We ran MACE-MPA-0 (machine-learned potential) on Fe2Pt5Ni3 intermetallic (C2/m, No. 12) and found that its Voigt–Reuss–Hill shear modulus is 81.93 GPa, its Young's modulus E in the Hill approximation is 219.1 GPa, its ν_VRH is 0.337, its aggregate compressional wave velocity V_P is 4.668 km/s, its v_t (polycrystal) is 2.315 km/s and its elastic Debye temperature θ_D is 323.1 K.

We ran SCAN on CoPd intermetallic (R-3m, No. 166) (at 9 GPa) and found that its D(E) averaged from about 0.2 eV below to about 0.2 eV above E_F is 0.996 states/eV per atom, its mean carrier speed at the Fermi energy is 3.972 10⁵ m/s, its spin polarization near the Fermi level is -74.81 % and its maximum spin magnetic moment on a single atom is 2.074 μ_B. In experiments on CoPd (phase not stated) at ambient pressure, the ordered moment is 2 μB (for Co, neutron diffraction).

When KCuF6 (potassium copper fluoride) (R-3, No. 148) is calculated with PBEsol+U (remark: doubtful), the electron effective mass m* is 5.54 mₑ.

When AlFe2GaH12K2 (C2, No. 5) is calculated with r²SCAN, the lattice parameter a is 12.47 Å, the cell length b is 7.439 Å, the c is 4.294 Å, the D_calc is 2.651 g/cm3, the average nearest-neighbor distance ⟨d_NN⟩ is 1.704 Å and the β angle of the conventional unit cell is 110.1 deg.

We ran PBEsol+DMFT on L10 CoPt (P4/mmm, No. 123) (+2.25% shear strain between [100] and [001]) and found that its largest persistent d-electron local moment in the paramagnet is 1.410 μ_B, its largest equal-time local magnetic moment of any d shell is 1.849 μ_B and its quasiparticle mass enhancement 1/Z is 3.281.

We ran r²SCAN on Pd5AuCu8 intermetallic (Amm2, No. 38) (at 2.5 GPa) and found that its first-shell Cu bond distance (max.) is 2.843 Å and its volume strain ε_V is -1.401 %.

We ran HSE06@PBE on BeZnTe2 (beryllium zinc telluride) (P-4m2, No. 115) (-0.75% biaxial strain in the (001) plane) and found that its calculated E_g is 2.29 eV.

We ran r²SCAN on BeIn2SiN4 (I-42m) and found that its hole eff. mass (directional harmonic avg.) is 0.442 mₑ, its Voigt–Reuss–Hill shear modulus is 88.69 GPa, its Young's modulus E in the Hill approximation is 227.4 GPa, its elastic stiffness c11 is 247.1 GPa and its elastic stiffness c12 is 124.9 GPa.

When LaScAl2O6 (lanthanum scandium aluminum oxide) (P-3m1, No. 164) (+1.5% uniaxial strain along [11-20], other dimensions held) is calculated with r²SCAN, the strong-absorption onset (α = 10 μm⁻¹) is 5.010 eV, the reflectance R at λ = 589 nm is 11.28 %, the refractive index at a wavelength of 589 nm is 2.011, the extinction coefficient κ (λ = 589 nm) is 0.000, the refractive index at a wavelength of 193 nm is 2.295 and the extinction coefficient κ (λ = 193 nm) is 0.531.

When Ca2CdO3 (calcium cadmium oxide) (P-3m1, No. 164) (on the lattice of Ca2MgO3) is calculated with GGA-PBEsol, the average nearest-neighbor distance ⟨d_NN⟩ is 2.289 Å and the average nearest-neighbor distance at the 6-coordinate Cd site is 2.308 Å.

We ran GGA-PBEsol on CsNa2P (cesium sodium phosphide) (Fm-3m, No. 225) and found that its cell volume per atom is 26.5 A^3/atom.

When C4H8N2S2 (C2/c, No. 15) (at 6 GPa) is calculated with r2SCAN+D3(BJ), the electron effective mass m* is 1.63 mₑ.

We ran GGA-PBEsol on WMoRuNi intermetallic (Pmm2, No. 25) and found that its incompressibility is 295 GPa.

When Ta4CoW5 intermetallic (P4/mmm, No. 123) is calculated with r2SCAN+rVV10, the D(E) averaged from about 0.2 eV below to about 0.2 eV above E_F is 0.504 states/eV per atom, the spin polarization near the Fermi level is 8.56 % and the maximum spin magnetic moment on a single atom is 1.799 μ_B.

When HfPd2In intermetallic (P4/mmm, No. 123) (+1.6% biaxial strain in the (001) plane) is calculated with HSE06, the calculated E_g is 0.00 eV. In experiments on unstrained HfPd2In (Heusler, Fm-3m), the band gap is 0 eV (a metal, no gap).

When Ca2Rh intermetallic (Pnma, No. 62) is calculated with HSE06, the heat of formation is -0.34 eV per atom.

When niobium diselenide (P63mc, No. 186) is calculated with BEEF-vdW, the D(E) averaged from about 0.4 eV below to about 0.4 eV above E_F is 0.746 states/eV per atom.

When chromium monosilicide (P213, No. 198) (-3% uniaxial strain along [110]) is calculated with r²SCAN, the cell volume per atom is 11.7 A^3/atom. As measured, unstrained CrSi (P213) has a volume of 12.33 Å³/atom (diffraction).

When Mn2GaS4 (manganese gallium sulfide) (Fd-3m, No. 227) is calculated with MACE-MPA-0 (machine-learned potential) (remark: not the ground state), the frequency of the lowest Γ-point optical mode (negative values denote imaginary frequencies) is 89.71 1/cm.

When SrAg3Ga (I4mm) is calculated with GGA-PBEsol, the heat of formation is -0.22 eV per atom.

When Pb2S3TeZn2 (Amm2, No. 38) (at 2 GPa) is calculated with SCAN0, the calculated E_g is 1.50 eV.

We ran rev-vdW-DF2 on Zr3Ti3Ta2N2 (zirconium titanium tantalum nitride) (Fmmm, No. 69) and found that its cell volume per atom is 16.1 A^3/atom.

We ran TPSS on ε-Cu3Sn (Pmmn, No. 59) and found that its D(E) averaged from about 0.2 eV below to about 0.2 eV above E_F is 0.267 states/eV per atom.

When In3Al2Sb5 (C2/m) is calculated with PET-OMat-S (machine-learned potential), the cell volume per atom is 26.9 A^3/atom.

When AsSb2Te4 (R-3m, No. 166) is calculated with HSE06 (remark: doubtful: it includes the strain energy of another functional's geometry), the heat of formation is 0.04 eV per atom.

When PbCdS2 (lead cadmium sulfide) (P3m1, No. 156) (on the lattice of PbCdSe2) is calculated with HSE06@PBE, the calculated E_g is 2.05 eV.

When Ta2MoMn intermetallic (Fm-3m, No. 225) is calculated with HSE06, the heat of formation is 0.21 eV per atom.

When Mo3S7SeTa (P3m1, No. 156) is calculated with rVV10, the cell volume per atom is 19.2 A^3/atom.

When InSnCrH6 (indium tin chromium hydride) (P-6m2, No. 187) is calculated with HSE06, the calculated E_g is 0.00 eV.

When TiFeNi2 intermetallic (I4/mmm, No. 139) (on the lattice of TiFePt2) is calculated with r²SCAN (remark: doubtful), the average nearest-neighbor distance ⟨d_NN⟩ is 2.726 Å and the average nearest-neighbor distance at the 12-coordinate Ni site is 2.734 Å.

We ran GGA-PBEsol on Mn3Ge (manganese germanide) (Pm-3m, No. 221) (spins up-up-down) and found that its cell volume per atom is 12.0 A^3/atom.

When AlMo5Si4 (P4/mmm, No. 123) is calculated with PET-OMAD-S (machine-learned potential), the Voigt–Reuss–Hill shear modulus is 26.97 GPa, the Young's modulus E in the Hill approximation is 77.38 GPa, the elastic stiffness c11 is 204.6 GPa, the elastic stiffness c12 is 199.9 GPa, the elastic stiffness c13 is 189.5 GPa and the elastic stiffness c33 is 213.1 GPa.